Computed values

formula  space group  theory  remark  volume [Å³ per atom]  measured
LiCo2IO6  R3  MACE-MPA-0 (machine-learned potential)  doubtful: it relaxed to a cell whose proportions differ from the given one's by over 8%  11.5  -
GaInO3 II  -  r2SCAN meta-GGA  -  11.5  volume 11.42 Å³/atom (diffraction)
W2Ta5  R-3m, rhombohedral  DFT (PBEsol)  -  17.0  -
SnCd6O8  Fm-3m, cubic  r2SCAN meta-GGA  -  13.9  -
Zn12Si5GeO24  P1, triclinic  rigid-ion Morse (force field)  -  12.5  -
Pd2La2Te  P4/mbm, tetragonal  MACE-MPA-0 (machine-learned potential)  -  25.7  -
Mo3V5  P4/mmm, tetragonal  MACE-MPA-0 (machine-learned potential)  -  14.3  -
Ru4TiSiGe2  Pmmm, orthorhombic  r2SCAN meta-GGA  -  13.5  -
Ru2CsAs2  I4/mmm, tetragonal  r2SCAN+D3(BJ)-ATM  -  23.9  -
Hf4Y2C3N3  P2/m, monoclinic  SevenNet-l3i5 (machine-learned potential)  -  13.2  -
CaSrBa2Se3S  Pm, monoclinic  PET-MAD-S 1.6 (machine-learned potential)  -  31.5  -
In4La3Mg2  C2/m, monoclinic  PET-MAD-S 1.6 (machine-learned potential)  -  28.0  -
Co4Mo3NbSi4  Pm, monoclinic  r2SCAN meta-GGA  -  12.6  -
SnHfS4  Pmc21, orthorhombic  PET-OMAD-S+D3(BJ) (machine-learned potential)  -  21.0  -
La2Ta2O5Se2  I4/mmm  DFT (PBEsol)  -  17.3  -
BiInTlLaSe4  P2/m, monoclinic  SOGGA11  -  29.6  -
DyLiRbCsBr6  Pmmm, orthorhombic  DFT (PBEsol)  -  32.7  -
Ti2FeSi2  P4/mbm, tetragonal  MACE-MPA-0 (machine-learned potential)  -  13.9  -
Ba2CaB2Se2S4  P-1  r2SCAN meta-GGA  -  25.4  -
Pb3GeSe4  C2/m, monoclinic  r2SCAN+rVV10  -  30.1  -
Cd2BeSeTe2  Imm2, orthorhombic  HSE06 hybrid DFT  -  28.5  -
Al2Ca3Si2  Immm, orthorhombic  DFT (PBEsol)  -  23.8  volume 23.85 Å³/atom (diffraction)
NiMgO3  R-3, rhombohedral  TM  -  9.4  -
Pd2CoGe7Sb  P1, triclinic  r2SCAN meta-GGA  -  18.3  -